Calculated properties

DFT-PBEsol run on face-centered cubic cobalt finished: elastic constant C12 = 198.0 GPa, elastic constant C44 = 168.0 GPa, largest spin moment on one atom = 1.681 μB; vs experiment: C12 160 GPa (298 K), C44 92 GPa (298 K); Co (cubic close-packed (fcc), nanocrystalline, Fm-3m): ordered moment 1.8 μB (film, 21.6 nm, for Co, 300 K, SQUID magnetometry)